{"formula": "Hf2ZrPtSe7Te", "sg": "Pm", "xc": "HSE06+D3(BJ)", "remark": "doubtful: it includes the strain energy of another functional's geometry", "energy of mixing from Hf2Zr2Se7Te and Hf2Pt2Se7Te in the Pm structure [meV/atom]": 23.11}
{"formula": "TiNbCN", "sg": "R-3m", "xc": "r2SCAN", "formation energy [eV per atom]": -1.24}
{"formula": "CuCdHgAs2O8", "sg": "P1, triclinic", "xc": "SevenNet-l3i5 (machine-learned potential)", "elastic Debye temperature [K]": 241.5}
{"formula": "BaPtZnIn", "sg": "Cm, monoclinic", "xc": "PET-OMat-S (machine-learned potential)", "volume [Å³ per atom]": 27.3}
{"formula": "NbWAlCu", "sg": "Pmm2, orthorhombic", "xc": "PBEsol", "volume [Å³ per atom]": 15.0}
{"formula": "Mg2C3 (dimagnesium tricarbide)", "sg": "C2/m, monoclinic", "case": "+1.2% [001] uniaxial strain", "xc": "HSE06", "longest distance from C to its first shell of neighbours [Å]": 1.319, "mean transverse strain [%]": -0.419}
{"formula": "ScAu4Sn", "sg": "P6/mmm, hexagonal", "xc": "PBEsol", "remark": "without LO-TO splitting", "highest zone-center phonon [cm⁻¹]": 236}
{"formula": "GaBNAs", "sg": "P-6m2, hexagonal", "case": "P = 0.5 GPa", "xc": "r²SCAN+D3(BJ)", "lowest optical phonon at the zone centre (negative if imaginary) [cm⁻¹]": 26.14}
{"formula": "VCrC", "sg": "P3m1, trigonal", "case": "constrained to the HfCrC lattice", "xc": "r2SCAN", "mean distance from the V site to its 3 nearest neighbours [Å]": 2.077}
{"formula": "VOsPt2", "sg": "P4/mmm, tetragonal", "xc": "r2SCAN", "remark": "without LO-TO splitting", "highest zone-center phonon [cm⁻¹]": 208}
{"formula": "layered LiCrO2", "sg": "R-3m", "expt.": "ordered moment = 2.68 μB (for Cr, neutron diffraction)", "xc": "LAK", "largest spin moment on one atom [μB]": 2.874}
{"formula": "Zr5Zn", "sg": "P4/mmm, tetragonal", "xc": "r2SCAN", "lattice constant a [Å]": 3.236, "lattice constant c [Å]": 12.49, "density [g/cm³]": 6.617, "mean distance to the nearest neighbour [Å]": 3.048}